At the r²SCAN level, a (010)-oriented orthorhombic Cs₂MgGe₄ surface (space group Pccn) shows an ionization potential of 2.85 eV.

According to r2SCAN, of the electrons alone, at long wavelengths, alpha-diboron trioxide (space group P3₁21) has a refractive index of 1.656 and a birefringence of 0.023. Experiment gives it a refractive index of 1.648 (hexagonal, at 589 nm) and a size of the birefringence of 0.033 (hexagonal).

According to r2SCAN+U, rhombohedral Ba₆Ni₅O₁₅ (space group R32) has a gain of a spin spiral over the lowest collinear order of 0.0 meV per magnetic atom, an angle from collinear of the spiral's nearest spins that turn of 0.00 ° and a twist of the spin spiral of 0 ° per nm.

At the r²SCAN level, orthorhombic magnesium molybdate (space group Cmcm) (spin polarization neglected) shows a volume of 13.1 Å³ per atom. Measurements on MgMoO4 (C2/m) find a volume of 13.23 Å³/atom (293 K, diffraction).

According to r²SCAN, Fe5Co3Ni2 (space group R-3m) has a net magnetic moment of 2.21 μB per atom.

At the r²SCAN level, CaRuSb2Te6 (space group Pmc21) shows a density of 6.22 g/cm³, an energy above competing phases of 86 meV/atom, a cohesive energy of 3.19 eV/atom and a states at Fermi level of 0.05 per eV per atom.

At the r²SCAN level, trigonal Fe₆Ta₄O₁₉ (space group P3̄1m) shows a volume of 14.7 Å³ per atom.

At the r²SCAN level, trigonal ZnMnO₂ (space group P3m1) shows a bulk modulus of 131 GPa.

According to r²SCAN, Sc3Ge (space group P63/mmc) has a shear modulus of 41 GPa and a Young's modulus of 103 GPa.

According to r2SCAN+U, triclinic Na₂CaMn₃Si₆O₁₈ (space group P1) has a largest atomic moment of 4.02 μB, a magnetisation of 0.00 T and a lead of parallel spins over the best other order of -2 meV per magnetic atom.

According to r2SCAN+rVV10, monoclinic Mg₃BiAs₂P (space group Cm) has a volume of 22.2 Å³ per atom.

According to r²SCAN, half-Heusler zirconium nickel stannide has a formation energy of -0.75 eV per atom.

According to r²SCAN, monoclinic Ru₂O₅ (space group C2/c) has a density of 6.33 g/cm³, an energy above competing phases of -4 meV/atom and a cohesive energy of 4.86 eV/atom.

At the AMSET (on HSE06's bands) level, rhombohedral Ga₆AlAs₇ (space group R3) (light: sun, lifetime: 1, gap: HSE06, bands: hse06) shows a mobility of electrons in the cell of 4836.0 cm²/(V s) and a mobility of holes in the cell of 337.2 cm²/(V s).

According to r²SCAN, trigonal Ga₂RuO₆ (space group P321) has a net magnetic moment of 0.01 μB per atom.

At the r2SCAN+rVV10 level, a (101̄6)-oriented trigonal LiZn₂ScS₄ surface (space group P3m1) (remark: may be polar) shows a surface energy of 0.77 J/m².

At the r²SCAN level, triclinic copper zirconate (space group P1̄) shows a density of 5.12 g/cm³, an energy above competing phases of 152 meV/atom and a cohesive energy of 6.02 eV/atom.

At the r²SCAN level, FeSi3 (space group Pm-3m) shows a theoretical band gap of 0.00 eV.

At the r²SCAN level, a (210)-oriented cubic TiMnFe₄ surface (space group F4̄3m) shows a surface energy of 2.40 J/m².

According to r2SCAN+rVV10, tetragonal GeSeS (space group I4₁/acd) has a theoretical least direct gap of 1.99 eV.

According to r²SCAN, orthorhombic CuCr₃Se₅ (space group Pna2₁) (remark: the magnetic order is undecided) has a largest atomic moment of 3.03 μB, a magnetisation of 0.59 T, a size of the spin polarisation at Fermi level of 99 % and a lead of parallel spins over the best other order of 0.5 meV per magnetic atom.

At the r²SCAN level, a (100)-oriented orthorhombic palladium(IV) fluoride surface (space group Fdd2) (remark: perhaps lowered by a distortion) shows a surface energy of 0.40 J/m².

At the r²SCAN level, trigonal YV₅Co₃ (space group P3̄m1) shows a formation energy of 0.02 eV per atom.

At the r2SCAN+rVV10 level, trigonal Zn₂BeSe₃ (space group P3₁) shows a density of 5.08 g/cm³, an energy above competing phases of 12 meV/atom and a cohesive energy of 3.40 eV/atom.

According to r²SCAN, monoclinic SrNbVO₆ (space group P2₁/c) has a formation energy of -2.96 eV per atom.

According to r2SCAN+U+rVV10, monoclinic Sn₂OF₂ (space group P2₁/c) has a volume of 17.2 Å³ per atom. Experimentally, Sn2OF2 (C2/m) has a volume of 18.87 Å³/atom (diffraction).

At the r2SCAN+rVV10 level, trigonal NbNF₂ (space group P3̄m1) shows a volume of 11.6 Å³ per atom.

According to r2SCAN+rVV10, orthorhombic ScMgAsTe (space group Pnma) has a formation energy of -1.23 eV per atom.

At the r²SCAN level, orthorhombic CoMnGaCrN₄ (space group Amm2) shows a net magnetic moment of 0.00 μB per atom.

At the r²SCAN level, MgRu2O5 (space group Cmcm) shows a net magnetic moment of 0.00 μB per atom.

At the r2SCAN+rVV10 level, orthorhombic Ti₂SeS₂ (space group Cmc2₁) (remark: the magnetic order is undecided) shows a largest atomic moment of 0.41 μB, a magnetisation of 0.00 T, a size of the spin polarisation at Fermi level of 0.00 % and a lead of parallel spins over the best other order of -2 meV per magnetic atom.

According to r2SCAN+U, tetragonal Ca₂NiMoO₆ (space group P4/mmm) has a volume of 11.8 Å³ per atom.